compound, symmetry, system, measured, method, remark, result
MnBiSbTe4, -, "two-dimensional crystal, biaxial strain ε_∥ = +2.4%", -, GGA-PBE, -, mean nearest-neighbour distance 2.997 Å; separation of the outermost nuclei along the surface normal 10.50 Å; shortest bond length from Bi to its first coordination sphere 3.061 Å; first-shell Bi bond distance (max.) 3.329 Å
Pb2MnHgO4 (lead manganese mercury oxide), P4/mmm, under 7.5 GPa pressure, -, GGA-PBE, -, maximum spin magnetic moment on a single atom 2.509 μB
intermetallic AuAg, R-3m, -, -, GGA-PBE, -, density of electronic states g(E) within roughly 0.2 eV on either side of the Fermi level 0.285 states/eV per atom; average band velocity magnitude at E_F 13.26 10⁵ m/s
InVCSn, P3m1, under 2 GPa pressure, -, MACE-MPA-0 (machine-learned potential), -, volume per atom 19 A^3/atom
ordered WSe0.5Te1.5, P3m1, ordered P3m1 structure with 7% unlike-atom pairs, -, rVV10, -, volume per atom 25 A^3/atom
Ti3Nb3C4Si2, P3m1, -, -, DFT-LDA, doubtful: it includes the strain energy of another functional's geometry, formation energy -0.8 eV per atom
Ga3V3N8 (gallium vanadium nitride), P-6, +2% (0001) biaxial strain, -, GGA-PBEsol, -, out-of-plane strain normal to (0001) -1.383 %
ordered Sn0.1Si0.4Ge0.5, I-4m2, -, -, GGA-PBE, -, formation energy 0.1 eV per atom
Ta3VO10, Amm2, +3% shear strain between [001] and [100], -, r2SCAN meta-GGA, doubtful, electron band mass 1.79 mₑ
RuCo3Si4 (ruthenium cobalt silicide), R3, +1.5% (0001) biaxial strain, -, r2SCAN meta-GGA, -, calculated band gap 0.0 eV
Li3As, Fm-3m, -, Li3As (P63/mmc): volume 16.27 Å³/atom (diffraction), revPBE+D3(BJ), -, volume per atom 13 A^3/atom
Sr2TiMoO6 (strontium titanium molybdenum oxide), P4/mmm, -, -, GGA-PBEsol, -, density of electronic states g(E) within roughly 0.2 eV on either side of the Fermi level 0.244 states/eV per atom
V5MoN6 (vanadium molybdenum nitride), P-6m2, with the lattice vectors of Nb5MoN6, -, GGA-PBE, -, density of electronic states g(E) within roughly 0.4 eV on either side of the Fermi level 0.374 states/eV per atom
NaNbO3, R3m, -, NaNbO3 (Pbcm): volume 11.92 Å³/atom (diffraction), r2SCAN+rVV10, -, volume per atom 12 A^3/atom
Zn3SSe2, I-4m2, uniaxially strained by -2% along [001], -, Stillinger-Weber (force field), -, volume per atom 22 A^3/atom
Sr2SnTiO6 (strontium tin titanium oxide), Pmm2, -, -, HSEsol, -, calculated band gap 3.7 eV
SnTeO4, Cmmm, under 10 GPa pressure, -, GW (G0W0 from PBE), -, calculated band gap 1.3 eV
CsLaNb2O7 (cesium lanthanum niobium oxide), P4/mmm, uniaxially strained by -1% along [100], "unstrained CsLaNb2O7 (P4/mmm): a = 3.908, c = 11.16 Å (296 K, diffraction)", GGA-PBE, -, unit cell dimension c 11.56 Å; calculated density 5.368 g/cm³; mean nearest-neighbour distance 2.125 Å; shortest bond length from O to its first coordination sphere 1.786 Å; first-shell O bond distance (max.) 2.293 Å; mean lateral strain ε_lat 0.240 %
Hf3NbO8 (hafnium niobium oxide), Pm-3m, -1.5% (001) biaxial strain, -, GGA-PBEsol, -, strain energy per atom 9.569 meV atom⁻¹; avg. in-plane stress (+ = tension) -9.689 GPa
Y2Fe2O5, Pbam, -, -, PBE+U, -, maximum spin magnetic moment on a single atom 3.690 μB
LaLu2ScO6 (lanthanum lutetium scandium oxide), P3m1, -, -, GGA-PBE, -, electron band mass 1.38 mₑ
Zr2CN, R-3m, -1.5% (0001) biaxial strain, -, PET-OMAD-S (machine-learned potential), -, strain energy per atom 7.626 meV atom⁻¹; avg. in-plane stress (+ = tension) -6.738 GPa
ordered MoSe0.5Te1.5, P-6m2, +1% (0001) biaxial strain, -, rev-vdW-DF2, -, out-of-plane strain normal to (0001) -0.489 %
Sb, Pm-3m, at 1 GPa, Sb (Pm-3m) at ambient pressure: volume 31.55 Å³/atom (diffraction), MACE-MPA-0 (machine-learned potential), -, volume per atom 29 A^3/atom